Computed values

## tetragonal IrCr in P4/mmm, tetragonal
GAM results
remark: doubtful: a missing or small moment may come from starting with too little spin, or none
single-crystal elastic constant C13: 195.5 GPa
single-crystal elastic constant C33: 461.7 GPa
single-crystal elastic constant C44: 264.7 GPa

## orthorhombic InS in Pnnm, orthorhombic, -3% uniaxial strain parallel to [100]
GLLB-SC results
electron effective mass: 0.42 m₀
measured: unstrained InS (orthorhombic, Pnnm): electron mass 0.4 m_e

## tetragonal HgAgPS4 in I-4, tetragonal
PET-MAD-S 1.6+D3(BJ) (machine-learned potential) results
bulk elastic modulus: 34 GPa

## monoclinic C2H8IN in C2/m, monoclinic
rVV10 results
electron effective mass: 0.80 m₀

## monoclinic Ni3Pt3Fe2 in Cm, monoclinic
EAM (force field) results
bulk elastic modulus: 175 GPa

## RbBi2 in Fd-3m
DFT (PBEsol) results
bulk elastic modulus: 34 GPa

## orthorhombic RhMnZr2 in Immm, orthorhombic
MACE-MPA-0 (machine-learned potential) results
enthalpy of formation: -0.45 eV per atom

## tetragonal Ta2SrO6 in P4/mmm, tetragonal
optB88-vdW results
volume per atom: 13.9 A^3/atom
measured: Ta2SrO6 (Pnma): volume 13.12 Å³/atom (diffraction)

## tetragonal SnGe4SeTe4 in I4/mmm, tetragonal
PET-MAD-S 1.6 (machine-learned potential) results
enthalpy of formation: -0.08 eV per atom

## tetragonal Mo2Co4ZrTa in P-4m2, tetragonal
DFT (r2SCAN) results
average DOS within approximately ±0.2 eV of the Fermi level: 0.947 states/eV per atom

## trigonal ReV2S4Se2 in P3m1, trigonal, lattice parameters set to Ta2ReS4Se2 values
v2-sregTM results
average DOS within approximately ±0.2 eV of the Fermi level: 0.596 states/eV per atom
degree of spin polarisation around EF: 19.60 %
largest atomic spin magnetic moment: 1.115 μ_B

## tetragonal Al4P3Sb in P-4m2, tetragonal
PET-OMat-S (machine-learned potential) results
volume per atom: 22.9 A^3/atom

## hexagonal WC in P-6m2, -0.75% biaxial strain in the (11-20) plane
PET-MAD-S 1.6 (machine-learned potential) results
volume per atom: 10.4 A^3/atom
measured: unstrained WC (P-6m2): volume 10.38 Å³/atom (diffraction)

## trigonal Pd3MoSi5 in P3m1, trigonal
DFT (PBEsol) results
enthalpy of formation: -0.17 eV per atom

## monoclinic H4CrO2Cl2 in C2/m, monoclinic, 120-degree spiral spin configuration
DFT (PBEsol) results
largest atomic spin magnetic moment: 3.600 μ_B
ΔE relative to the FM-initialised state: -15.22 meV per Cr atom

## A15 Mo3Al in Pm-3n, +2.25% biaxial strain in the (111) plane
DFT (r2SCAN) results
strain energy per atom: 18.09 meV/atom
direction-averaged in-plane stress σip (positive for tension): 8.409 GPa

## tetragonal AlFeLa2O6 in P4/mmm, tetragonal
MACE-MPA-0 (machine-learned potential) results
single-crystal elastic constant C44: 107.5 GPa
Poisson's ratio from the Hill-averaged bulk and shear moduli: 0.259
longitudinal acoustic velocity (polycrystalline average): 6.922 km/s
vt (polycrystal): 3.949 km/s
Debye characteristic temperature from elastic data: 575.8 K

## AgW3 in Fm-3m
DFT (LDA) results
remark: doubtful
Fermi-surface average of vF: 2.459 10⁵ m/s

## tetragonal Al3Ti3Co2 in P4/mmm, tetragonal
DFT (PBEsol) results
density ρ: 5.128 g/cc
average nearest-neighbor distance ⟨dNN⟩: 2.559 angstrom
a-axis lattice constant: 2.796 angstrom
cell parameter along the c axis: 14.19 angstrom
⟨dNN⟩ (Ti site, 14-fold coordination): 2.856 angstrom

## triclinic Al4TeSeS2 in P1, triclinic
r2SCAN+D3(BJ) results
mh* (harmonic average over directions): 0.699 m₀

## TaMoRh8 in Cmmm, -2% biaxial strain in the (001) plane
PET-OMat-S (machine-learned potential) results
volume per atom: 14.3 A^3/atom

## orthorhombic PbSnGe4Si10 in Amm2, orthorhombic, ε_biax = +1.5% in the (010) plane, all other strains zero
evGW@r2SCAN results
computed smallest direct gap: 0.877 eV

## monoclinic NiRu2FeLa2 in C2/m, monoclinic
MACE-MPA-0 (machine-learned potential) results
G_Hill: 22.85 GPa
E_Hill: 64.18 GPa
Poisson's ratio from the Hill-averaged bulk and shear moduli: 0.404
longitudinal acoustic velocity (polycrystalline average): 3.965 km/s
vt (polycrystal): 1.591 km/s
Debye characteristic temperature from elastic data: 203.9 K

## C15 ZrCr2 in Fd-3m
DFT (r2SCAN) results
remark: without LO-TO splitting
maximum zone-center phonon frequency (no LO-TO splitting): 329 cm⁻¹